Computed values

## In1 Ni3 (P63/mmc), under biaxial strain of +3% in the (0001) plane
CHGNet 0.3.0 (machine-learned potential) results
strain-induced change in total energy: 11.52 meV/atom
mean in-plane stress (negative in compression): 3.883 GPa

## Fe5Co4Pt (P4/mmm), +3.6% uniaxial strain along [001]
PBEsol results
average Poisson strain: -1.469 %

## Si2N2O (Cmc21)
HSE06 results
unit-cell parameter a: 8.888 Å
b lattice parameter: 5.505 Å
length of lattice vector c: 4.856 Å
theoretical density: 2.801 g/cc
average nearest-neighbor distance: 1.661 Å
shortest O–neighbor distance in the first coordination shell: 1.622 Å
experiment: a = 8.871, b = 5.491, c = 4.85 Å (diffraction, on the paper's own axes), density 2.81 g/cm³ (orthorhombic, theoretical (full) density)

## Cd1 Pb4 S2 Se3 (R-3m)
PBEsol results
remark: without LO-TO splitting
ω_max(Γ): 226 cm⁻¹

## Ca1 O3 Zn2 (I-4m2)
PBEsol results
C33: 117.9 GPa
C44: 26.05 GPa
ν_VRH: 0.403
vL (polycrystal): 5.740 km s⁻¹
polycrystalline transverse sound velocity: 2.319 km s⁻¹
Debye temperature from elastic constants: 329.2 K

## Ge2 Pt2 Ru5 Si2 (P3m1)
SCAN results
density of electronic states g(E) within roughly 0.4 eV on either side of the Fermi level: 0.713 states/eV per atom

## Ge1 Mg1 P2 (I-42d), under biaxial strain of +3% in the (001) plane, other dimensions fixed
HSE06 results
calculated minimum direct energy gap: 2.107 eV
mh* (harmonic average over directions): 0.287 m0
median energy of optical excitations: 5.132 eV
strain-induced change in total energy: 18.91 meV/atom
mean in-plane stress (negative in compression): 4.399 GPa
experiment: unstrained Ge1 Mg1 P2 (sphalerite, F-43m): band gap 2.0 eV

## Cd2 Mg1 Te3 (C222), C222 ordered phase, 13% dissimilar pairs
PBEsol results
volume: 30 Å^3/atom

## Ge1 Nb6 Sb1 (Pm-3)
HSE06 results
calculated VBM–CBM gap: 0.0 eV

## Bi1 O2 Sr2 Te3 Y1 (Cm)
HSE12s results
calculated minimum direct energy gap: 2.554 eV

## chalcopyrite LiInS2
HSE06 results
calculated minimum direct energy gap: 3.312 eV
experiment: LiInS2 (Pna21): band gap 3.59 eV (298 K)

## Ga5 La3 Pd1 (P-62m)
PBEsol results
volume: 22 Å^3/atom

## ordered Cd0.25Hg0.75Se (R3m)
PBEsol results
volume: 29 Å^3/atom

## Bi1 Te1 (P63/mmc)
LDA results
formation energy per atom: 0.1 eV/atom
experiment: Bi1 Te1 (P-3m1): formation enthalpy -34 kJ/mol (298 K, EMF of concentration cells)

## Ba2 Ca1 Li4 P4 Sr1 (C2/m), uniaxial strain ε = -1.5% along [100]
r2SCAN results
remark: doubtful
electron band mass: 0.49 m0

## Au2 Mg3 Ni1 (P4/mmm)
PET-OMat-S (machine-learned potential) results
lowest zone-center optical phonon frequency (negative if imaginary): 56.29 cm⁻¹